Simulation summary

Compound, Space group, System, Theory, Remark, Result, measured
Hf2Zr2As, #164, -, GGA-PBEsol, -, elastic stiffness constant C33 187.4 GPa; elastic stiffness constant C44 39.60 GPa; polycrystalline Poisson's ratio ν (Hill average) 0.351; polycrystalline longitudinal sound velocity 4.008 km s⁻¹; v_t (polycrystal) 1.922 km s⁻¹; θ_D from elastic constants 231.6 K, -
TaVWRu, P4mm, "-4.5% uniaxial strain along [110], other dimensions held", r²SCAN+D3(BJ), -, calculated energy band gap 0.00 eV, -
Sn2GeC5, #156, -, r²SCAN, -, calculated density 6.075 g/cm^3; mean nearest-neighbor separation 1.898 Å; lattice constant a 3.289 Å; lattice parameter c 10.80 Å; mean distance d_avg of the 4 nearest atoms from the C site 1.991 Å, -
MgHg2Zn3Te6, #156, -, MACE-MPA-0+D3(BJ) (machine-learned potential), -, lowest zone-center optical phonon frequency (negative if imaginary) 17.56 1/cm, -
MgHg2Te3, #36, -, GGA-PBEsol, -, volume 34.1 Å^3/atom, -
SrGaAlSe4, #125, -, HSE, -, ΔH_f -1.32 eV/atom, -
In2O3, #12, -, HSE, -, calculated energy band gap 2.05 eV, "In2O3 (cubic, Ia-3): band gap = 2.8 eV (direct)"
Ga5P2As3, I-4m2, -, PBE0, -, calculated minimum direct band gap 2.435 eV, "GaAs0.6P0.4 (alloy, F-43m): band gap = 1.91 eV (300 K)"
CdHOF, #31, -, r²SCAN, -, calculated density 5.357 g/cm^3; mean nearest-neighbor separation 1.492 Å; lattice constant a 3.452 Å; b-axis lattice constant 5.510 Å; lattice parameter c 4.838 Å; mean Cd–neighbor distance (6 nearest neighbors) 2.289 Å, -
Co6SiGe2, P-62m, -, r²SCAN, doubtful, volume 11.3 Å^3/atom, -
In6SbAs5, #8, -, MACE-MPA-0 (machine-learned potential), -, volume 31.0 Å^3/atom, -
NiZn4Cu2, #139, at the lattice parameters of NiAu4Cu2, vdW-DF-cx, -, density of states within about 0.2 eV of the Fermi energy 0.358 states/eV per atom; largest on-site spin moment 0.000 μB, -
NaIn2I2Cl, C2/c, -, GGA-PBEsol, -, compression modulus 19 GPa, -
Cs2LiAlH6, P-3m1, -, GGA-PBEsol, -, mean electronic dielectric constant ε_∞ 3.600; long-wavelength index of refraction (isotropic average) 1.897; optical birefringence (extraordinary minus ordinary) 0.003, -
CsVCl6, #12, -, PET-OMat-S (machine-learned potential), -, polycrystalline shear modulus in the Voigt-Reuss-Hill approximation 3.58 GPa; VRH Young's modulus 8.89 GPa; polycrystalline Poisson's ratio ν (Hill average) 0.243; polycrystalline longitudinal sound velocity 2.084 km s⁻¹; v_t (polycrystal) 1.215 km s⁻¹; θ_D from elastic constants 123.9 K, -
Ge2TeS2Se, #8, -, HSE06+D3(BJ), -, ΔH_f -0.26 eV/atom, -